Computed values

Within r²SCAN, CeBC (Cmcm) is found to have a magnetic moment of 0.00 μB/atom.
Within r²SCAN, Co₄LaB (P6/mmm) (spin-paired calculation) is found to have a formation energy of 0.04 eV/atom.
Within PBE, hexagonal CuS is found to have a magnetic moment of 0.00 μB/atom.
Within r²SCAN+rVV10, LaNaSb₂ (P6₃/mmc) is found to have a volume of 32.7 Å³/atom.
Ni₂EuAs₂ (I4/mmm) was studied in r²SCAN, where its density equals 8.26 g/cm³, its energy above competing phases equals -22 meV/atom, its cohesive energy equals 4.24 eV/atom and its states at Fermi level equals 0.58 per eV per atom.
Measurements on TiO2 (phase not stated) find a band gap of 3.0 eV (bulk). Within PBE, TiO₂ (P3̄m1) is found to have a theoretical band gap of 2.65 eV.
Hf2AgAuIn2 (P-4m2) was studied in r²SCAN, where its formation energy equals -0.27 eV/atom.
Within r²SCAN, RuAl2 (Fddd) is found to have a bulk modulus of 184 GPa.
Within r²SCAN, AcGe (Cmcm) is found to have a largest atomic moment of 0.13 μB, a magnetisation of 0.09 T, a size of the spin polarisation at Fermi level of 11 % and a lead of parallel spins over the best other order of 16 meV per magnetic atom.
AuFe₃N (Pm3̄m) was studied in PBE, where its volume equals 11.7 Å³/atom.
Ir₂TaZr (Cmcm) was studied in PBE, where its formation energy equals -0.69 eV/atom.
ErLiS₂ (R3̄m) was studied in r²SCAN (remark: 4f levels left out), where its theoretical band gap equals 2.43 eV.
Within PBE, kesterite-type SnNiCu₂S₄ is found to have a formation energy of -0.32 eV/atom.
CoB₂ (Pnma) was studied in r²SCAN, where its bulk modulus equals 268 GPa.
12R-Mn₃CeBa₄O₁₂ was studied in PBE, where its largest atomic moment equals 2.29 μB, its magnetisation equals 0.00 T and its lead of parallel spins over the best other order equals -74 meV per magnetic atom.
Within r²SCAN+U, Fe₂O₅As (P2₁/c) is found to have a magnetic moment of 0.00 μB/atom.
VK₂AsO₅ (Pma2) was studied in r²SCAN, where its volume equals 18.0 Å³/atom.
As measured, Bi2PbS4 (Pnma) has a volume of 25.19 Å³/atom (diffraction). Within r²SCAN, Bi₂PbS₄ (R3̄m) is found to have a volume of 27.1 Å³/atom.
CrLiAs (P4/nmm) was studied in PBE, where its volume equals 15.5 Å³/atom.
Zn₂PtLa (Cmcm) (spin-paired calculation) was studied in r²SCAN, where its shear modulus equals 24 GPa and its Young's modulus equals 65 GPa.
LuRbF₄ (R3̄m) was studied in r²SCAN, where its theoretical band gap equals 6.92 eV.
Within PBE, Li5Co2Al3 (P4/mmm) is found to have a volume of 15.3 Å³/atom.
Within r²SCAN, CaLi₃SiN₃ (C2/m) is found to have a volume of 10.2 Å³/atom.
Ag₃SCl (R3) was studied in HSE06, where its theoretical band gap equals 1.67 eV.